DFT results

According to vdW-DF-cx, SnVS3Se (space group P3m1, no. 156) (under 6 GPa) has a V/N of 18 Å³/atom.
At the Tersoff (force field) level, zinc-blende GaN (space group F-43m) (+1.5% biaxial strain in the (001) plane, other dimensions held) shows a strain energy of 7.034 meV per atom and an average in-plane stress (tensile positive) of 6.390 GPa.
At the GFN1-xTB (tight binding) level, W2Mo2S7Se (space group Cm, no. 8) (biaxial ε_∥ = -2.4%, (100) plane) shows a reciprocal of the direction-averaged inverse hole effective mass of 1.055 mₑ.
According to rVV10, Ga2NP (space group P-3m1, no. 164) (under 4.5 GPa) has a density of states within about 0.2 eV of the Fermi energy of 0.266 states/eV per atom.
At the r2SCAN+rVV10 level, rock-salt PbSe (space group Fm-3m, no. 225) shows a bulk modulus of 56 GPa. When it is measured, the bulk modulus is 47.9 GPa (rock salt, 298 K, high-pressure neutron powder diffraction).
According to RPBE, TaSi2CGe2 (space group Cm, no. 8) (remark: doubtful: it includes the strain energy of another functional's geometry) has a formation energy per atom of 0.3 eV atom⁻¹.
According to r²SCAN, NaLaHf2Te6 (space group Amm2, no. 38) (remark: doubtful: it includes the strain energy of another functional's geometry) has a formation energy per atom of -1.0 eV atom⁻¹.
At the HSE06+D3(BJ) level, zinc-blende InP shows a computed energy gap of 1.2 eV. As measured, it has a band gap of 1.41 eV.
At the PBE level, SiGe (space group Pmma, no. 51) (biaxial ε_∥ = -1%, (010) plane) shows a V/N of 22 Å³/atom.
According to PBE, HfTaSi4 (space group Amm2, no. 38) (fixed TiTaSi4 cell) has a density of states within about 0.2 eV of the Fermi energy of 0.408 states/eV per atom.
At the SevenNet-l3i5 (machine-learned potential) level, TlPbBr3 (space group Pm-3m, no. 221) (fixed KPbBr3 cell) shows a shear modulus (VRH average) of 6.71 GPa, a Young's modulus (Voigt–Reuss–Hill average) of 17.89 GPa, an elastic modulus C11 of 42.90 GPa, an elastic modulus C12 of 5.44 GPa, an elastic modulus C44 of 2.80 GPa and a Poisson's ratio from the Hill-averaged bulk and shear moduli of 0.334.
According to PBE, InYO3 (space group P3m1, no. 156) (fixed LaYO3 cell) has a computed energy gap of 0.8 eV. Measurements on unstrained InYO3 (P63cm) find a band gap of 3.8 eV (powder, diffuse reflectance edge).
According to GFN1-xTB (tight binding), SnCSi6 (space group R3m, no. 160) (biaxial ε_∥ = +1.5%, (0001) plane) has a density of states within about 0.2 eV of the Fermi energy of 0.242 states/eV per atom, a strain energy of 4.113 meV per atom and an average in-plane stress (tensile positive) of 2.305 GPa.
According to PBE, RuCo2NiSi8 (space group R3m) (+0.75% biaxial strain in the (0001) plane) has an ε_zz (z normal to the (0001) plane) of -0.577 %.
According to HSE06, In2GaP3 (space group P3m1) (on the lattice of In2GaAs3) has a computed energy gap of 0.8 eV.
According to PBE+D3, In2GaAl2Sb5 (space group R3m, no. 160) (-0.5% strain applied along the [1-100] axis) has a strain energy of 0.015 meV per atom and a stress along the uniaxial loading direction (positive for tension) of -0.296 GPa.
According to PET-OMat-S (machine-learned potential), Co2CuAl (space group P3m1, no. 156) has a V/N of 12 Å³/atom.
At the PBE level, Ni4GeSi3 (space group R3, no. 146) shows a density of states within about 0.2 eV of the Fermi energy of 0.347 states/eV per atom.
At the HSE06 level, cubic SrTiO3 (space group Pm-3m, no. 221) (biaxial ε_∥ = -3%, (111) plane) shows a computed smallest direct gap of 3.569 eV. In the lab, unstrained SrTiO3 (Pm-3m) shows a smallest direct gap of 3.85 eV (spectroscopic ellipsometry at room temperature).
At the MACE-MPA-0 (machine-learned potential) level, MgGeSi2N4 (space group I-4, no. 82) shows a V/N of 12 Å³/atom.
At the WC level, PtAuCu2Zn4 (space group Pmmm) (on the lattice of CoAuCu2Zn4) shows a density of states within about 0.2 eV of the Fermi energy of 0.263 states/eV per atom.
At the PBE level, BaAl2ZrO6 (space group R32) (at 6 GPa) shows a V/N of 11 Å³/atom.
According to PBEsol, Zr2Fe3Ga (space group P6_3/mmc, no. 194) (biaxial ε_∥ = +0.8%, (10-10) plane) has a density of states within about 0.4 eV of the Fermi energy of 0.716 states/eV per atom, a degree of spin polarisation around E_F of 2.51 %, a largest single-site spin moment (m_max) of 1.532 Bohr magnetons, a strain energy of 1.832 meV per atom and an average in-plane stress (tensile positive) of 2.518 GPa.
At the PET-OMat-S (machine-learned potential) level, Nb2RuCu (space group P4/mmm, no. 123) (-2% strain applied along the [001] axis) shows a V/N of 16 Å³/atom.
According to PBE, Cd2SeTe (space group P3m1, no. 156) has an energy per atom referenced to the R3m structure of 2.65 meV per atom.
At the PBE level, SbFeNi2O6 (space group R3, no. 146) (biaxial ε_∥ = +1%, (0001) plane) shows an ε_zz (z normal to the (0001) plane) of -1.008 %.
At the WC level, Mg2SSe (space group P-4m2, no. 115) (under uniaxial strain of +1% in the [110] direction, other dimensions fixed) shows a strain energy of 0.351 meV per atom and a stress along the uniaxial loading direction (positive for tension) of 0.646 GPa.
At the PBEsol level, Ga3P2As (space group P3m1, no. 156) shows a V/N of 21 Å³/atom.
According to r²SCAN, NbWSe2Te2 (space group P-6m2, no. 187) has a density of states within about 0.2 eV of the Fermi energy of 0.558 states/eV per atom.
According to PBE, K4NaCl5 (space group I4/m, no. 87) (under 2 GPa) has a static relative permittivity of 6.
At the WC level, KLaSn2S6 (space group P4/mmm) shows a formation energy per atom of -1.0 eV atom⁻¹.
At the PBE+D3(BJ) level, ZnSiN2 (space group P-6m2, no. 187) shows a length of lattice vector a of 3.170 angstrom, a cell parameter along the c axis of 5.417 angstrom, a volumetric mass density of 4.279 g cm⁻³ and an average distance from each atom to its closest neighbor of 1.830 angstrom.